compound, symmetry, system, functional, remark, net magnetic moment μ [Bohr magnetons per atom], experiment
tetragonal AgMnSe2, "I-42d, tetragonal", -, BEEF-vdW, not the ground state, 0.0, -
tetragonal GdIr2Ga2, "I4/mmm, tetragonal", -2% axial strain in the [001] direction, PBEsol+U, -, 1.4, -
L10 CoPt, -, -2.4% axial strain in the [110] direction, BEEF-vdW, -, 1.1, unstrained CoPt (P4/mmm): net moment 1.2 μB/atom
orthorhombic Mn2InGa2, "Cmmm, orthorhombic", -, PBEsol+SOC, not the ground state, 1.1, -
tetragonal CoNi2Ga, "P4/mmm, tetragonal", -3% axial strain in the [001] direction, DFT-PBEsol, -, 0.5, -
GdOH, P4/nmm, -, LDA+U, -, 2.3, -
monoclinic Ba4CoCuO6, "C2/m, monoclinic", -, LDA+U, -, 0.2, -
tetragonal Mn2Rh2BiSb, "P-4m2, tetragonal", -, DFT-r2SCAN, -, 1.3, -
D022 VPd3, "I4/mmm, tetragonal", (001) plane strained biaxially by +2%, DFT-PBEsol, -, 0.1, -
VPt3, Pm-3m, -, MN15-L, doubtful, 0.4, "saturation moment per atom 0.025 μB (4.2 K, high-field magnetization to 150 kOe)"
tetragonal Fe2CuAl3, "P4/mmm, tetragonal", +1.5% axial strain in the [110] direction, DFT-r2SCAN, "doubtful: the cells may be in different spin or electronic states, so their differences needn't come from the stated change", 0.6, -
Pt7Ni, Fm-3m, -1% biaxial strain in the (001) plane, WC, doubtful, 0.2, -